Simulation summary

r2SCAN+rVV10 gives tetragonal NaCaSb [P4/nmm] a calculated Eg^dir of 1.69 eV. HSE06 predicts that tetragonal Rb2HgCl4 [P4/mmm] has a calculated Eg^dir of 3.01 eV. HSE06 gives SbOBr [Pbcm] a calculated Eg^dir of 3.29 eV. HSE06 gives monoclinic AuICl2 [C2/m] a calculated Eg^dir of 2.03 eV. HSE06 predicts that orthorhombic PaO2(IO3) [Pmn2_1] has a calculated Eg^dir of 4.39 eV and a calculated electronic band gap Eg with SOC included of 3.67 eV. HSE06 gives trigonal Li2B3N3I2 [P321] a calculated Eg^dir of 5.24 eV. HSE06 predicts that hexagonal Sn3NBr3 [P-6] has a calculated Eg^dir of 3.17 eV. HSE06 predicts that rhombohedral Y2GeCl2 [R-3m] has a calculated Eg^dir of 1.03 eV. HSE06 predicts that trigonal YCuS2 [P3m1] has a calculated Eg^dir of 3.04 eV. HSE06 predicts that orthorhombic Ga2Se3 [C222] has a calculated Eg^dir of 1.67 eV, a density ρ of 5.01 g/cm³ and an E_hull (compound itself excluded from the hull) of 20 meV per atom. Experimentally, Ga2Se3 (α, sphalerite, F-43m) has a smallest direct gap of 2.1 eV. HSE06 gives cubic CsInSiF6 [F-43m] a calculated Eg^dir of 6.10 eV. HSE06 predicts that ThO2 [Fm-3m] has a calculated Eg^dir of 6.23 eV, a density ρ of 10.09 g/cm³ and an E_hull (compound itself excluded from the hull) of -356 meV per atom. As measured, ThO2 (Fm-3m) has a band gap of 5.5 eV (approximate) and a density of 10 g/cm³ (face-centred cubic). HSE06 predicts that rhombohedral Bi2MgTeO6 [R-3] has a calculated Eg^dir of 2.28 eV. HSE06 gives trigonal YSnSbO6 [P321] a calculated Eg^dir of 4.67 eV, a calculated electronic band gap Eg with SOC included of 4.59 eV, a density ρ of 6.16 g/cm³ and an E_hull (compound itself excluded from the hull) of -5 meV per atom. HSE06 predicts that hexagonal Ba2MgCl6 [P-62m] has a calculated Eg^dir of 4.84 eV. r2SCAN+rVV10 gives calcite-type InBO3 a calculated Eg^dir of 4.09 eV. HSE06 predicts that tetragonal ordered Mg0.8Zn0.2O [I4/mmm] has a calculated Eg^dir of 5.49 eV, a density ρ of 4.30 g/cm³ and an E_hull (compound itself excluded from the hull) of 25 meV per atom. HSE06 gives rhombohedral Li5Ca4MgAs5 [R3m] a calculated Eg^dir of 2.31 eV. HSE06 gives NaSbS2 [Pc] a calculated Eg^dir of 1.56 eV and a density ρ of 3.43 g/cm³. When NaSbS2 (alloy, Fm-3m) is measured, the smallest direct gap is 2.0 eV (film, optical absorption). When NaSbS2 (β, NaCl type, high-temperature modification, Fm-3m) is measured, the density is 3.54 g/cm³ (directly measured, not X-ray density). HSE06 gives trigonal W3P2Se6F6 [P321] a calculated Eg^dir of 2.08 eV. r2SCAN predicts that tetragonal SrRe2O8 [P4/nnc] has a calculated Eg^dir of 4.67 eV. HSE06 predicts that orthorhombic CsYCdSe3 [Cmcm] has a calculated Eg^dir of 3.14 eV. Experiment gives it an optical gap of 2.54 eV (for light along the 11.1 Å axis, at an unstated temperature, by optical absorption, on a single crystal). HSE06 predicts that 6H-PbI2 has a calculated Eg^dir of 2.88 eV. In experiments on PbI2 (P-3m1), the band gap is 2.3 eV. HSE06 predicts that hexagonal LiTcN2 [P6_3/mmc] has a calculated Eg^dir of 2.71 eV.